* orthorhombic Ta₃B₄ (space group Immm, #71): GGA-PBE volume per atom 10.3 Å3/atom [expt.: volume 10.30 Å³/atom (diffraction)]
* monoclinic GaAlNP (space group Cm, #8), (010) surface plane, 8.7-Å-thick slab: HSE06@PBE electron affinity χ 3.60 eV
* orthorhombic BaSrZrTiO₆ (space group Pmmm, #47): MACE-MPA-0 (machine-learned potential) ΘD (elastic) 554.0 K
* InGa3SeS3 (space group P3m1), P substituting for Se, 1 in 4: PBEsol+D3(BJ) (remark: doubtful: it includes the strain energy of another functional's geometry) energy of substitution 1.61 eV
* orthorhombic Pd₂GeSi (space group Pmn2₁, #31), (100) surface plane, 3.5-Å-thick slab: GGA-PBEsol surface energy γ 1.36 J/m²
* orthorhombic Ga₂AlN₃ (space group Cmc2₁, #36): WC calculated largest gap near EF 2.702 eV, calculated energy gap between occupied and unoccupied states 2.702 eV [expt.: Ga2AlN3 (alloy, P63mc): band gap 4.09 eV (film, photoluminescence peak)]
* trigonal CuInP₂Se₆ (space group P3̄1c, #163): PET-OMat-S+D3(BJ) (machine-learned potential) volume per atom 22.9 Å3/atom
* cubic Cs₂SnI₆ (space group Fm3̄m, #225): GGA-PBEsol (remark: doubtful: it includes the strain energy of another functional's geometry) formation energy per atom -1.11 eV per atom
* trigonal Mg₂Zn₂S₃Se (space group P3m1, #156), (112̄0) surface plane, 7.9-Å-thick slab: WC calculated band gap 2.86 eV
* tetragonal ScCdInC₂ (space group P4̄m2, #115): GGA-PBEsol volume per atom 16.6 Å3/atom
* ZrTiGeSi3 (space group C2): GGA-PBEsol lattice parameter a 4.966 Å, b-axis lattice constant 8.482 Å, unit cell dimension c 5.057 Å, theoretical density 5.296 g/cm³, mean nearest-neighbour distance 2.613 Å, conventional-cell β 119.4 degrees
* orthorhombic Pt₂GeSi (space group Pmn2₁, #31), (010) surface plane, 11.6-Å-thick slab: SevenNet-l3i5 (machine-learned potential) surface energy γ 0.92 J/m²
* NaCl-type BaSe, (001) surface plane, 16.4-Å-thick slab: HSE06@PBE ionization potential 4.84 eV [expt.: BaSe (cubic, Fm-3m): ionisation energy 4.7 eV (298 K, photoelectric threshold)]
* Mg7ZnS8 (space group P3m1): GGA-PBE formation energy per atom -1.34 eV per atom
* monoclinic K₃GaP₂ (space group C2/c, #15), (110) surface plane, 21.8-Å-thick slab: optB88-vdW electron affinity χ 2.60 eV
* trigonal WTiN₂ (space group P3̄m1, #164), (101̄0) surface plane, 7.4-Å-thick slab: GGA-PBE work function 4.28 eV